According to r²SCAN+rVV10, Ca3HfBi5 in P6_3/mcm has an average volume per atom of 29 Å³/atom.

According to r2SCAN meta-GGA, orthorhombic LiMgN has a calculated bandgap energy of 3.0 eV. When LiMgN (alloy, Fm-3m) is measured, the band gap is 3.3 eV.

According to r²SCAN+rVV10, TiGe2SiO8 in C2 has a theoretical density of 3.29 g/cm^3, a decomposition energy ΔEd (compound minus competing phases) of 134 meV/atom and a cohesion energy of 5.81 eV per atom.

At the r2SCAN meta-GGA level, LaPdGe in I4_1md shows a heat of formation of -1.0 eV per atom.

At the r²SCAN+rVV10 level, LaBiO2Te in C2/m shows an average volume per atom of 21 Å³/atom.

At the HSE06 hybrid DFT level, ZrCl2 in C2/m shows a calculated bandgap energy of 1.0 eV.

At the r²SCAN+rVV10 level, AgHg2Te2I in Imm2 shows a theoretical density of 7.09 g/cm^3, a decomposition energy ΔEd (compound minus competing phases) of 24 meV/atom and a cohesion energy of 2.04 eV per atom.

At the r2SCAN meta-GGA level, CsNbMoO6 in P4_1 shows an ε∞ of 4.62, a wavenumber of the lowest optical phonon at the Γ point of 32 1/cm, a highest zone-centre vibrational frequency including the LO shift of 930 1/cm and an average frequency ω_avg of the polar lattice vibrations of 51 1/cm.

According to r2SCAN meta-GGA, SrPtRh2O6 in Cmcm has a heat of formation of -1.3 eV per atom.

At the r2SCAN meta-GGA level, PbF2 in P-62c shows a frequency of the highest optical mode at q = 0 neglecting LO–TO splitting of 349 1/cm, a frequency of the most intense Raman mode in the 120–400 cm⁻¹ range of 208 1/cm, a Raman scattering efficiency of the strongest peak in the 120–400 cm⁻¹ range of 53.4 10⁻⁹ per cm and steradian, a total Raman dS/dΩ (non-LO modes, 120–400 cm⁻¹) of 178.6 10⁻⁹ per cm and steradian and a peak area of the strongest Raman mode in the 120–400 cm⁻¹ region normalized to the area of the entire spectrum of 18 %. In experiments on PbF2 (Fm-3m), the highest zone-centre phonon is 257 cm⁻¹ (300 K, Raman scattering).

At the DFT (PBE) level, ScTiRe2 in Fm-3m shows a magnetic moment of 0.0 μB/atom.

At the DFT (PBE) level, Na2LiSb in F-43m shows an average volume per atom of 23 Å³/atom.

According to r²SCAN+rVV10, KTe3 in Pmmn has an average volume per atom of 37 Å³/atom.

According to r²SCAN+rVV10, Ba2N3 in P-1 (remark: the magnetic order is undecided) has a largest atomic magnetic moment of 0.04 μB, a magnetization of 0.05 T and a spin polarization ratio at the Fermi energy (absolute value) of 8 %.

At the r2SCAN meta-GGA level, cubic Na3SbSe4 in I-43m (remark: without LO-TO splitting) shows an ω_max(Γ) of 254 1/cm.

At the r2SCAN meta-GGA level, Na24BeTe7F12 in P-43m shows a shear modulus of 23 GPa and an E of 57 GPa.

According to r²SCAN, from the Fermi surface, Ca3Cu2O4Br2 in I4/mmm has an average plasma frequency of 3.00 eV.

According to r2SCAN meta-GGA, Hg2PI in P-4m2 has a magnetic moment of 0.0 μB/atom.

According to r²SCAN+rVV10, with polar phonons by Feynman's polaron, ordered BiI2.5Cl0.5 in Cm has an electron large-polaron effective mass of 0.379 mₑ.

According to r2SCAN meta-GGA, AcB6 in Pm-3m has an average volume per atom of 11 Å³/atom.

At the r2SCAN meta-GGA level, TaPt6Sb in P2_1/m shows a √⟨v_F²⟩ of 3.24 10⁵ m/s.

According to r2SCAN meta-GGA, Li2PdPt in Imm2 has a heat of formation of -0.5 eV per atom.

According to r2SCAN meta-GGA, RaAu in Pm-3m has a theoretical density of 10.18 g/cm^3, a cohesion energy of 3.10 eV per atom and a DOS(EF) of 0.884 per eV per atom.

According to HSE06 hybrid DFT, Cu2AlBSe4 in I-42m has a magnetic moment of 0.0 μB/atom.

At the r2SCAN meta-GGA level, LiSrH2I in I4mm shows a theoretical density of 3.41 g/cm^3 and a cohesion energy of 2.77 eV per atom.

At the r²SCAN+rVV10 level, C2H2I2 in P21/c shows a theoretical density of 3.73 g/cm^3, a decomposition energy ΔEd (compound minus competing phases) of 346 meV/atom and a cohesion energy of 3.59 eV per atom.

According to r2SCAN meta-GGA, Sr2NCl in R-3m has a theoretical density of 4.05 g/cm^3, a decomposition energy ΔEd (compound minus competing phases) of -95 meV/atom and a cohesion energy of 4.10 eV per atom.

According to r2SCAN meta-GGA, VTcO6 in P1 has a heat of formation of -1.8 eV per atom.

At the HSE06 hybrid DFT level, Li3TiO3F in Pmn2_1 shows a calculated smallest direct gap of 6.57 eV.

According to r2SCAN meta-GGA, RbTlWO4 in C2 has a theoretical density of 6.20 g/cm^3, a decomposition energy ΔEd (compound minus competing phases) of -8 meV/atom and a cohesion energy of 5.24 eV per atom.

At the r²SCAN+D4 level, Au2SO4 in Ccce shows a m*_DOS,e of 0.91 mₑ, a smallest vertical gap to the next band up among states near the conduction band edge of 1.73 eV, a minimum directional electron effective mass of 0.48 mₑ, an electron effective mass in the heaviest direction of 1.77 mₑ, a vertical energy gap from the conduction band edge to the next band up of 2.17 eV and a valence-band DOS effective mass of 0.91 mₑ.

At the Boltzmann equation in PET-MAD, on a structure that the potential relaxed and DFT didn't level, P2S in Imm2 (temperature: 300) shows a direction-averaged lattice thermal conductivity at 300 K from the phonon BTE with a machine-learning interatomic potential of 6.31 W/(m K), a lattice thermal conductivity along the most conductive direction at 300 K from the Boltzmann transport equation with a machine-learned potential of 9.98 W/(m K), a smallest eigenvalue of κ_lat (ML potential, phonon BTE, T = 300 K) of 3.59 W/(m K), a κph anisotropy ratio (max/min, 300 K, MLFF + BTE) of 2.78, an average isotopically pure lattice thermal conductivity at 300 K (BTE, machine-learning potential) of 6.33 W/(m K) and an average fractional linewidth Γ/ω at T = 300 K from the phonon BTE with an ML potential of 1.1 %.